According to r2SCAN-L, Sn2ZrS3Te3 in P3m1 has a DOS within ~0.2 eV of E_F of 0.214 states/eV per atom.
According to r2SCAN+rVV10, Au5Sn in R32 (at 20 GPa) has a mean atomic volume of 16.3 A^3/atom. In the lab, Au5Sn (R32) at ambient pressure shows a volume of 17.88 Å³/atom (diffraction).
At the DFT (PBEsol) level, the manganese vanadium oxide MnV2O4 in Fd-3m (at the lattice parameters of ZnV2O4) shows a DOS within ~0.4 eV of E_F of 0.816 states/eV per atom, a degree of spin polarisation around E_F of 56.37 % and a highest spin moment of any atom of 3.871 Bohr magnetons. As measured, MnV2O4 (Fd-3m) has an ordered moment of 4.2 μB (for Mn, roughly, at 5 K, by neutron diffraction, on a powder).
According to hybrid DFT (HSE06), intermetallic Y2RuNiZn in Imm2 (remark: without LO-TO splitting) has a maximum zone-center phonon frequency (no LO-TO splitting) of 205 cm-1.
At the DFT (PBEsol) level, BaSrCrTaO6 in F-43m (remark: not the ground state) shows a G_VRH of 109.9 GPa, a Young's modulus (Voigt–Reuss–Hill average) of 273.9 GPa, a frequency of the highest optical mode at Γ in the computed cell of 809.9 cm-1, a highest spin moment of any atom of 2.395 Bohr magnetons, an energy relative to the composition-weighted average of Sr2CrTaO6 and Ba2CrTaO6 in their I4/m forms of 6.936 meV/atom and a VRH Poisson's ratio of 0.246.
According to DFT (PBEsol), La3N2S in P-3m1 has a heat of formation of -1.70 eV/atom.
According to DFT (PBEsol), intermetallic YPd2Cd in P6_3/mmc (at p = 9 GPa) (remark: without LO-TO splitting) has a maximum zone-center phonon frequency (no LO-TO splitting) of 206 cm-1.
According to r2SCAN+SOC, YHfRuIr in I4/mmm has a mean atomic volume of 18.4 A^3/atom.
According to DFT (r2SCAN), the barium magnesium nitride BaMgN12 in F222 has a mean atomic volume of 14.1 A^3/atom.
According to OFR2, ordered Mg0.5Zn0.5S0.25Te0.75 in Pm has a calculated E_gap of 0.81 eV.
At the SOGGA level, the potassium scandium sulfide KScS2 in R-3m shows a calculated E_gap of 1.59 eV.
At the PBEsol+DMFT level, ScMnAsO in P4/nmm (biaxially strained by +0.5% in the (001) plane) shows a calculated E_gap of 0.00 eV.
According to DFT (PBEsol), Ba2SeH2 in I4/mmm has an elastic constant C13 of 22.64 GPa, an elastic constant C33 of 62.19 GPa, an elastic constant C44 of 14.93 GPa, a VRH Poisson's ratio of 0.290, a v_L (polycrystal) of 3.517 km s⁻¹ and a speed of sound (shear waves, polycrystal) of 1.911 km s⁻¹.
At the DFT (r2SCAN) level, intermetallic Au4Al3 in Immm (at the lattice parameters of Pd4Al3) (remark: without LO-TO splitting) shows a maximum zone-center phonon frequency (no LO-TO splitting) of 375 cm-1.
At the DFT (r2SCAN) level, the strontium magnesium tin nitride SrMg3SnN4 in Cm shows a static k value of 18.0.
At the PET-OMat-S (machine-learned potential) level, TiNbCAs in P-6m2 shows a minimum optical phonon frequency ω_min at the Γ point (imaginary modes negative) of 117.8 cm-1.